DFT results

Formula; Space group; System; measured; Method; Volume [Å³ per atom]
Ga₂Al₂P₃Sb; R3m, no. 160; -; -; GGA-PBEsol; 22
HfZr3Zn2N2; Cm; -; -; HSE; 16
Ruddlesden-Popper Ba2SnO4; I4/mmm; -; volume 16.17 Å³/atom (diffraction); CHGNet 0.3.0 (machine-learned potential); 17
Sr₃Ti₂ZrO₉; P3̄m1, no. 164; -1.2% (0001) biaxial strain; -; rigid-ion Morse (force field); 13